Computed values

formula & space group & system & method & remark & valence band maximum below the vacuum level [eV] & expt. \\
\hline
Cd3 S1 Se2 & P$\bar{3}$m1, no. 164 & (11$\bar{2}$0) surface, 7.9 Å thick & DFT (PBEsol) & - & 5.34 & - \\
B1 LiCl & - & (001) surface, 7.7 Å thick & DFT-LDA & - & 7.42 & - \\
In1 Se1 & R3m, no. 160 & two-dimensional crystal, 3 layers thick & PBE+D3(BJ) & - & 5.48 & - \\
monoclinic ZrO$_{2}$ & P2$_{1}$/c, no. 14 & (010) surface, 10.5 Å thick & DFT (PBE) & - & 3.65 & - \\
stishovite (SiO$_{2}$) & - & (110) surface, 5.9 Å thick & r2SCAN meta-GGA & - & 8.49 & SiO2 (amorphous): ionisation energy 9.4 eV \\
ordered Mg$_{0.75}$Zn$_{0.25}$O & R$\bar{3}$m, no. 166 & (11$\bar{2}$0) surface, 4.5 Å thick & DFT (PBE) & - & 4.34 & - \\
Al1 As3 Ga2 & Cm, no. 8 & (010) surface, 6.0 Å thick & HSE06@PBE & - & 5.42 & - \\
diamond cubic Si & Fd-3m & (111) surface, 12.5 Å film, hydrogen-capped & PBE0@PBE & - & 5.44 & - \\
ordered GaAs$_{0.5}$Sb$_{0.5}$ & Pmc2$_{1}$, no. 26 & (010) surface, 21.9 Å thick & vdW-DF-cx & - & 4.39 & - \\
rock-salt GeTe & - & (100) surface, 12.0 Å thick & r2SCAN meta-GGA & doubtful: the cell's symmetry or starting geometry may have kept it from a lower structure & 4.18 & - \\
wurtzite GaP & P63mc & (10-10) surface, 13.3 Å film & PBE+D3 & - & 5.04 & GaP (F-43m): ionisation energy 5.86 eV \\
ordered Sn$_{0.5}$Ge$_{0.5}$Se & P2$_{1}$/m, no. 11 & two-dimensional crystal, thickness 1 layer & HSE06@PBE & - & 5.00 & - \\
6H-ZnS & - & (10$\bar{1}$0) surface, 10.9 Å thick & DFT-LDA & - & 5.10 & ZnS (phase not stated): ionisation energy 7.6 eV \\
Hf1 O2 & P4$_{2}$/nmc, no. 137 & (100) surface, 10.8 Å thick & DFT (PBEsol) & - & 5.88 & - \\
ordered WS$_{1.5}$Te$_{0.5}$ & Pmc2$_{1}$, no. 26 & two-dimensional crystal, thickness 1 layer & r²SCAN+D3(BJ) & doubtful & 5.00 & - \\
ordered Hf$_{0.5}$Zr$_{0.5}$O$_{2}$ & P2$_{1}$, no. 4 & (001) surface, 5.3 Å thick & DFT (PBE) & - & 3.91 & - \\
wurtzite BeTe & P6$_{3}$mc, no. 186 & (11$\bar{2}$0) surface, 4.0 Å thick & DFT (PBE) & - & 5.92 & - \\
ordered GaTe$_{0.5}$Se$_{0.5}$ & R3m, no. 160 & two-dimensional crystal, 3 layers thick & PBE+D3(BJ) & doubtful & 4.44 & - \\
C1 In2 S1 & R3m, no. 160 & (11$\bar{2}$0) surface, 7.7 Å thick & HSE06 hybrid DFT & - & 5.30 & - \\
rhombohedral GeSe & R3m & sheet, 1 layer & rev-vdW-DF2 & doubtful & 6.25 & GeSe (orthorhombic (GeS-type, Pnma)): ionisation energy 5.47 eV (photoemission) \\
rutile (TiO$_{2}$) & - & (001) surface, 7.4 Å thick & HSE06 hybrid DFT & - & 6.65 & ionisation energy 7.36 eV (single crystal, (001) face, photoelectron spectroscopy) \\
GaSe & P-6m2 & sheet, 1 layer & PBE+D3(BJ) & - & 5.83 & GaSe (P-6m2): ionisation energy 5.4 eV (ultraviolet photoemission in ultrahigh vacuum) \\
tetradymite-type Bi$_{2}$Se$_{2}$Te & - & two-dimensional crystal, 2 layers thick & DFT (PBE) & - & 5.60 & - \\
S1 Sb2 Te2 & R3m, no. 160 & two-dimensional crystal, 3 layers thick & PBE+D3(BJ) & doubtful & 3.97 & - \\